Calculated properties

HoPd5Ge (space group P4/mmm) by DFT (PBEsol) -> fully quasi-harmonic average linear thermal expansivity at 300 K using the PBEsol functional 11.1 ppm/K, degree of cancellation of the positive part of the thermal expansion by negative-γ phonon modes at 300 K with the PBEsol functional 0.0 %
Yb2Sn (space group P63/mmc) by DFT (PBEsol) -> fully quasi-harmonic average linear thermal expansivity at 300 K using the PBEsol functional 19.7 ppm/K, PBEsol thermal expansion mode cancellation ratio −α_neg/α_pos at 300 K 0.0 %, PBEsol adiabatic pressure derivative of temperature (∂T/∂p)_S at 300 K 10.1 K/GPa
trigonal Zr3Nb6Ge2C7 (space group P-3m1) by DFT (PBEsol) -> fully quasi-harmonic average linear thermal expansivity at 300 K using the PBEsol functional 6.6 ppm/K, PBEsol thermal expansion mode cancellation ratio −α_neg/α_pos at 300 K 0.0 %
hexagonal CaAgP (space group P-62m) by PBEsol, fully quasi-harmonic -> fully quasi-harmonic average linear thermal expansivity at 300 K using the PBEsol functional 18.8 ppm/K
orthorhombic MoCoB (space group Pnma) by DFT (PBEsol) -> fully quasi-harmonic average linear thermal expansivity at 300 K using the PBEsol functional 6.3 ppm/K, PBEsol thermal expansion mode cancellation ratio −α_neg/α_pos at 300 K 0.0 %
tetragonal LuIr2BeB (space group I4mm) by DFT (PBEsol) -> fully quasi-harmonic average linear thermal expansivity at 300 K using the PBEsol functional 8.1 ppm/K, degree of cancellation of the positive part of the thermal expansion by negative-γ phonon modes at 300 K with the PBEsol functional 1 %
tetragonal MgPd6BBi (space group P4/nmm) by DFT (PBEsol) -> fully quasi-harmonic average linear thermal expansivity at 300 K using the PBEsol functional 13.2 ppm/K, PBEsol thermal expansion mode cancellation ratio −α_neg/α_pos at 300 K 0.0 %
tetragonal TaW3N (space group P4/nmm) by DFT (PBEsol) -> fully quasi-harmonic average linear thermal expansivity at 300 K using the PBEsol functional 5.0 ppm/K, PBEsol thermal expansion mode cancellation ratio −α_neg/α_pos at 300 K 0.0 %, PBEsol magnitude of the mean linear thermal expansivity at T = 300 K 4.9 ppm/K
orthorhombic SrB2C6 (space group Fmm2) by DFT (PBEsol) -> fully quasi-harmonic average linear thermal expansivity at 300 K using the PBEsol functional 3.4 ppm/K, PBEsol thermal expansion mode cancellation ratio −α_neg/α_pos at 300 K 26 %, isochoric thermal pressure coefficient γ_V (PBEsol, 300 to 1000 K) 1.32 MPa/K
tetragonal NaZnSb (space group P4/nmm) by PBEsol, fully quasi-harmonic -> fully quasi-harmonic average linear thermal expansivity at 300 K using the PBEsol functional 30.5 ppm/K; vs observed: linear thermal expansion coefficient 31.9 10⁻⁶/K (tetragonal PbClF (Cu2Sb) type, 298 to 868 K, high-temperature synchrotron powder XRD)
NbNi5Ga4 (space group P-3m1) by DFT (PBEsol) -> fully quasi-harmonic average linear thermal expansivity at 300 K using the PBEsol functional 15.0 ppm/K, PBEsol thermal expansion mode cancellation ratio −α_neg/α_pos at 300 K 0.0 %, B(0 K)·[α_V(300 K)/3]² calculated with PBEsol 33.6 J/(m³ K²)
cubic CaMgTl2 (space group Fm-3m) by DFT (PBEsol) -> fully quasi-harmonic average linear thermal expansivity at 300 K using the PBEsol functional 27.9 ppm/K, PBEsol thermal expansion mode cancellation ratio −α_neg/α_pos at 300 K 0.0 %, PBEsol adiabatic pressure derivative of temperature (∂T/∂p)_S at 300 K 13.3 K/GPa
cubic RhSb3 (space group Im-3) by DFT (PBEsol) -> fully quasi-harmonic average linear thermal expansivity at 300 K using the PBEsol functional 7.2 ppm/K, PBEsol thermal expansion mode cancellation ratio −α_neg/α_pos at 300 K 3 %; vs observed: linear thermal expansion coefficient 12.7 10⁻⁶/K (skutterudite)
xenotime ErPO4 by DFT (PBEsol) -> fully quasi-harmonic average linear thermal expansivity at 300 K using the PBEsol functional 4.6 ppm/K, PBEsol spread in the coefficients of thermal expansion along the three axes at T = 300 K 2.3 ppm/K; vs observed: linear thermal expansion coefficient 6 10⁻⁶/K (zircon, 293 to 1273 K, dilatometer)
hexagonal La3TiBi5 (space group P63/mcm) by DFT (PBEsol) -> fully quasi-harmonic average linear thermal expansivity at 300 K using the PBEsol functional 15.5 ppm/K, PBEsol thermal expansion mode cancellation ratio −α_neg/α_pos at 300 K 0.0 %, PBEsol thermal expansion mismatch with 21 × 10⁻⁶/K (average linear coefficient at 300 K) 6.8 ppm/K
trigonal Li3PrBi2 (space group P-3m1) by DFT (PBEsol) -> fully quasi-harmonic average linear thermal expansivity at 300 K using the PBEsol functional 23.3 ppm/K, PBEsol thermal expansion mode cancellation ratio −α_neg/α_pos at 300 K 0.0 %, PBEsol adiabatic pressure derivative of temperature (∂T/∂p)_S at 300 K 11.4 K/GPa